Simulation summary

Q: What does r²SCAN give for Pd1 Se2 Tl2 (Pbam) (temperature: 300)?
A: The Γ_4ph/Γ_total of heat-carrying phonons at 300 K (r2SCAN, BTE) is 25.4 % and the phonon MFP at 50% of cumulative κL at 300 K from the Boltzmann transport equation with r2SCAN is 2.2 nm.

Q: What does r²SCAN, from the optical spectrum give for S33 Tm26 (Cm) (wavelength: 633, thickness: 10)?
A: The free-carrier plasma energy is 2.45 eV.

Q: What does r²SCAN give for Li3In2AlTe6 (I-42d)?
A: The formation energy is -0.81 eV/atom.

Task: estimate the HSE06 result for Ca5 N6 Si2 (C2/m) (temperature: 300).
Answer: κL,c (300 K, BTE, HSE06) 1.87 W/m·K

Q: What does r²SCAN give for Co4 Mn2 Nb1 Ta1 (P4/mmm)?
A: The formation energy is -0.26 eV/atom.

Task: estimate the r²SCAN result for Al1 Ca1 O6 Sb1 Zn1(001) surface (P4_2/n).
Answer: surface energy 1.57 J m⁻²

Task: estimate the r²SCAN+U result for Ag2 O3 Ti1 (P6_3cm).
Answer: magnetic moment 0.00 μ_B/atom

Task: estimate the r²SCAN result for O3 Rh1 Sr1(010) surface (Pnma).
Answer: surface energy 1.25 J m⁻²

Task: estimate the r²SCAN result for Mo1 N4 Sc2 (Fd-3m).
Answer: calculated Eg 0.98 eV

Task: estimate the r²SCAN result for Ge1 Ho2 Rh3 (R-3m).
Answer: formation energy -0.98 eV/atom

Q: What does r²SCAN give for C3 Hf2 N11 Si8 Y1 Yb1 (P1)?
A: The volume per atom is 11.2 Å3/atom.

Q: What does r²SCAN+rVV10 give for chalcopyrite CuBSe2 (I-42d) (temperature: 300)?
A: The c-axis κ_lat at 300 K from first-principles Boltzmann transport (r²SCAN) is 8.46 W/m·K.

Q: What does r²SCAN, with independent particles give for Nb1 O1 (Pm-3m)?
A: The imaginary refractive index k of the film at 193 nm is 1.67, the thin-film refractive index (n) at λ = 193 nm is 1.63 and the absorber thickness for OD = 3 at λ = 193 nm is 65 nm.

Task: estimate the r²SCAN result for O8 Pt3 Zn2 (C2/m).
Answer: bulk elastic modulus 147 GPa

Q: What does r²SCAN give for Mo1 N2 V1 (P-6m2)?
A: The phonon-limited resistivity at 300 K along the most conductive direction (r2SCAN) is 12.22 μΩ cm, the maximum-to-minimum directional resistivity ratio from the r²SCAN functional is 1.39, the resistivity due to phonon scattering at 77 K, calculated with Ziman's formula is 0.60 μΩ cm, the phonon-limited temperature coefficient of resistivity α (r2SCAN, 300 K) is 0.489 % per K, the Drude relaxation time at 300 K (r2SCAN) is 12.0 fs and the plasma energy ħω_p (r2SCAN) is 5.20 eV.

Q: What does r²SCAN+U give for Fe1 In1 O3(011) surface (Pnma)?
A: The surface energy is 1.42 J m⁻².

Q: What does anisotropic Eliashberg theory in r²SCAN give for B12 Mo1 Nb3 Zr2 (P6/mmm) (spin-orbit: if heavy)?
A: The superconducting transition temperature from anisotropic Eliashberg theory in r2SCAN, including any correction for spin-orbit coupling is 11.6 K.

Task: estimate the r²SCAN's bands fitted to HSE06's (with spin-orbit coupling) result for Be1 Cu2 Ge1 Te4 (I-4).
Answer: band gap used in the calculation (HSE06 with spin-orbit coupling) 0.70 eV

Q: What does r²SCAN+rVV10 give for As4 In3 Li1 Mg1(114) surface (P-4m2)?
A: The E_vac − E_VBM is 4.99 eV.

Task: estimate the r²SCAN result for Cu1 Si1 Ta1 (I4/mmm).
Answer: magnetic moment 0.00 μ_B/atom

Task: estimate the r²SCAN result for Ba3 Co2 N4 Yb2 (Pccn).
Answer: formation energy -0.75 eV/atom

Q: What does r²SCAN+rVV10 give for Rb4 S3 Te3(01-1) surface (P1)?
A: The surface energy is 0.29 J m⁻².

Q: What does HSE06 give for Ag1 Ir2 S4 (C2/m)?
A: The static k value is 14.4.

Q: What does r²SCAN give for Au3 Br1 K1 Rb3 (R-3m)?
A: The formation energy is -0.70 eV/atom.

Task: estimate the vdW-DF-cx result for TlNbI3Br3 (R3).
Answer: magnetic moment 0.00 μ_B/atom

Q: What does r²SCAN+rVV10 give for the (0001) surface of Pt2Ag (P-3m1)?
A: The WF is 5.93 eV.

When Ca1 Cd2 P2 (P-3m1) is measured, the band gap is 1.58 eV (powder, photoluminescence).
Q: What does an optimally tuned hybrid with spin-orbit coupling give for Ca1 Cd2 P2 (P-3m1)?
A: The calculated Eg is 1.54 eV.

Q: What does r²SCAN give for ScPtAl2 (Cmcm)?
A: The α²F-weighted log-average phonon energy from r2SCAN is 17.5 meV and the twice the first moment of the Eliashberg function α²F(ω) in r2SCAN is 172 meV².

Task: estimate the HSE06 result for Mg1 S5 Zn4 (I-4).
Answer: calculated Eg 3.64 eV

Q: What does r²SCAN give for N26 Sc19 Zr8 (Fm-3m)?
A: The transparency bandwidth above the lowest plasmon energy is 0.00 eV, the hyperbolic bandwidth is 0.00 eV, the chroma is 36, the CIELAB lightness is 44, the redness (a*) is 35 and the colour coordinate b* is 1.

Task: estimate the r²SCAN result for La1 Ru1 Sn3(211) surface (Pm-3n).
Answer: surface energy 1.09 J m⁻²

Task: estimate the r²SCAN+rVV10 result for Al11 N1 O15 (P1).
Answer: mass density 3.71 g/cm3, decomposition energy (negative if stable) 60 meV per atom and cohesive energy Ec 6.47 eV/atom